Simulation summary

Task: estimate the PBEsol result for M-type LuTaO$_{4}$ (-1% axial strain in the [001] direction).
Answer: V/N 11.7 Å³/atom
Measurements on unstrained LuTaO4 (P2/c) find a volume of 11.92 Å³/atom (diffraction).

Task: estimate the PBEsol result for RuIr$_{3}$Ga$_{4}$ (space group Im$\bar{3}$m).
Answer: V/N 13.6 Å³/atom

Q: What does PBEsol give for CaAu$_{3}$Si (space group I4mm)?
A: The incompressibility is 100 GPa.

Task: estimate the MACE-MPA-0 (machine-learned potential) result for Cs$_{2}$MgC$_{2}$O$_{6}$ (space group R$\bar{3}$m).
Answer: incompressibility 22 GPa

Task: estimate the r2SCAN+D3(BJ) result for LiAsCO (space group Cmcm).
Answer: incompressibility 25 GPa

Q: What does vdW-DF2 give for GaAl$_{2}$NP$_{2}$ (space group Imm2)?
A: The electron effective mass is 0.15 m_0.

Q: What does SevenNet-l3i5 (machine-learned potential) give for MgLaCuZn (space group F$\bar{4}$3m)?
A: The longitudinal sound speed in the polycrystalline material is 4.024 km s⁻¹, the transverse sound velocity v$_{t}$ of the polycrystalline aggregate is 2.046 km s⁻¹ and the θ$_{D}$ from the mean sound velocity is 246.1 K.

Task: estimate the PBEsol result for MgSeO4 (space group I-4).
Answer: G$_{Hill}$ 6.67 GPa, E$_{Hill}$ 16.96 GPa, c$_{11}$ 27.03 GPa, c$_{12}$ -0.03 GPa and c$_{13}$ 10.13 GPa